First-principles data

At the PBEsol level, ordered Mg0.5Zn0.5O (No. 123) (+1.6% (110) biaxial strain) shows an average volume per atom of 9.7 Å3/atom.

According to PBE+D3, MgB2C2 (No. 164) has an average volume per atom of 7.4 Å3/atom.

At the MACE-MPA-0 (machine-learned potential) level, B2 YAu shows an average volume per atom of 23.5 Å3/atom. In experiments on it, the volume is 22.54 Å³/atom (diffraction).

According to PBEsol, CuAu-type NaBi has an average volume per atom of 27.8 Å3/atom.